Computed values

DFT-r2SCAN gives MnCoPt2Ni2 (P2/m, monoclinic) a magnetization M of 1.34 Bohr magnetons per atom. HSE06+D3(BJ) predicts that Sr2MgI6 (C2/m, monoclinic) has a calculated min. direct gap of 4.172 eV. DFT-PBEsol predicts that Ti5Ga2 (C2/m, monoclinic) has a volume of 15.7 Å3/atom. revM11 predicts that Au2Bi2O2SSe (P4mm, tetragonal) has a calculated energy band gap of 4.98 eV. DFT-r2SCAN predicts that Ca3Zn2As4 (C2/m, monoclinic) has a volume of 22.2 Å3/atom. DFT-HSE06 predicts that Ag6GeSO8 (I41/amd) (+4.5% shear strain between [100] and [001]) has a calculated min. direct gap of 0.793 eV. rVV10 gives ScOI (scandium oxyiodide) (C2/m, monoclinic) (-1% biaxial strain in the (100) plane) a hole effective mass (harmonic mean over directions) of 0.692 m₀, a strain-induced change in total energy of 2.139 meV atom⁻¹ and an average of the two in-plane principal stresses (tension taken as positive) of -1.539 GPa. DFT-HSE06 gives C12H14MnN4O14 (P-1) (at 1 GPa) a maximum local spin moment of 4.160 μ_B. vdW-DF3-opt1 gives IrIn2 (Fddd, orthorhombic) a volume of 19.8 Å3/atom. MVS predicts that Co4NiPt4Cu (Cm, monoclinic) (at 6 GPa) has a magnetization M of 0.99 Bohr magnetons per atom. PET-OMat-S (machine-learned potential) gives As3SeS2Cl3 (P1) (P1 order with 33% unlike pairs) (remark: doubtful: it includes the strain energy of another functional's geometry) an energy per atom referenced to the R3 atomic arrangement of 65.58 meV atom⁻¹. DFT-r2SCAN gives Cr4SiN3 (P6_3/mmc, hexagonal) (on the lattice of Cr4AlN3) a magnetization M of 1.30 Bohr magnetons per atom. DFT-PBEsol predicts that La2Li3AlGa4 (P-4m2, tetragonal) has a volume of 19.6 Å3/atom. DFT-r2SCAN gives Sn4Ge5Si5 (R3m) (+1% biaxial strain in the (0001) plane) a strain-induced change in total energy of 2.184 meV atom⁻¹ and an average of the two in-plane principal stresses (tension taken as positive) of 1.492 GPa. DFT-HSE06 predicts that NaClF (I4/mmm, tetragonal) (-0.8% biaxial strain in the (110) plane) has a unit-cell edge length a of 3.368 Å, a cell length c of 18.68 Å, a ρ_calc of 2.427 g/cc, a mean NN distance of 2.185 Å, a min. Na–1NN distance of 2.283 Å and a longest center-to-vertex distance in the Na coordination polyhedron of 2.400 Å. GFN1-xTB (tight binding) predicts that Nb7Pt (R-3m, rhombohedral) has a volume of 18.3 Å3/atom. DFT-r2SCAN gives MoCoGaC (P6_3mc, hexagonal) an E − E(P-3m1) of -10.17 meV atom⁻¹. DFT-HSE06 predicts that Mg2Cd2ZnS5 (P1) (P1 order with 55% unlike pairs) has an energy per atom referenced to the Cm atomic arrangement of -1.082 meV atom⁻¹. DFT-HSE06 gives R-niobium pentoxide (C2/m, monoclinic) (+2% biaxial strain in the (010) plane) a longest center-to-vertex distance in the O coordination polyhedron of 2.238 Å and an ε⊥ (normal to the (010) plane) of -1.303 %. DFT-HSE06 gives HfN (P63/mmc) (-2.25% uniaxial strain along [0001], other dimensions held) (remark: doubtful) an average electron speed at the Fermi level of 8.400 10⁵ m/s. DFT (LDA) gives Cl (chlorine) (Pbca, orthorhombic) (at 6 GPa) a volume of 18.5 Å3/atom. In the lab, Cl (Cmce) at ambient pressure shows a volume of 28.86 Å³/atom (113 K, diffraction). SevenNet-0 (machine-learned potential) predicts that Mg2CrTaN4 (P2/m, monoclinic) (+1.5% uniaxial strain along [100]) has a strain-induced change in total energy of 1.615 meV atom⁻¹ and a uniaxial normal stress (compression negative) of 3.361 GPa. DFT-PBEsol gives ordered Sn1.25Si0.75Pb (P3m1, trigonal) (-1.5% biaxial strain in the (11-20) plane) a density of states N(E) averaged over approximately EF ± 0.4 eV of 0.242 states/eV per atom, a strain-induced change in total energy of 3.304 meV atom⁻¹ and an average of the two in-plane principal stresses (tension taken as positive) of -1.130 GPa. vdW-DF-C09 predicts that C12H20CoN2O12 (C2/m, monoclinic) (at 0.5 GPa) has a maximum local spin moment of 2.647 μ_B.